DFT results

Formula  Space group  Case  Functional  Remark  Result  observed
MnFeTe2  -  nanosheet  PW91  -  magnetization M 0.95 Bohr magnetons per atom  -
ScInN2  #12  -  r²SCAN  -  relative permittivity ε_r (electronic contribution, averaged over directions) 8.357  -
SnPtS4  #10  -  PBE+D3(BJ)  -  computed energy gap 0.71 eV  -
GeSi2  P-3m1  -2% biaxial strain in the (0001) plane  GFN1-xTB (tight binding)  -  computed lowest direct band-gap energy E_dir 1.034 eV  -
Ba3SnTi2O9  #123  -  PBEsol+U  doubtful  directionally averaged hole effective mass (harmonic mean) 1.122 m_e  -
LiFeN  #186  -  HSE  -  computed energy gap 0.93 eV  -
Mg3ZnO4  #166  at 3 GPa  SevenNet-l3i5 (machine-learned potential)  -  average volume per atom 9.6 Å^3/atom  -
Rb2NiTe2  #71  -  PET-MAD-S 1.6 (machine-learned potential)  -  average volume per atom 33.5 Å^3/atom  -
RuBr3 (ruthenium(III) bromide)  #193  +2.4% biaxial strain in the (0001) plane, other dimensions held  r²SCAN+rVV10  -  N(E) within ~0.2 eV of E_F 0.721 states/eV per atom  -
WMo2  #69  -  revPBE  -  N(E) within ~0.2 eV of E_F 0.582 states/eV per atom; average v_F 7.022 10⁵ m/s  -
purple plague (AuAl2)  Fm-3m  -  PET-OMat-S (machine-learned potential)  -  average volume per atom 18.4 Å^3/atom  volume = 18.00 Å³/atom (diffraction)
Hg3SSeTe  Imm2  -  Stillinger-Weber (force field)  -  lowest zone-center optical phonon frequency (negative if imaginary) 49.50 cm-1  -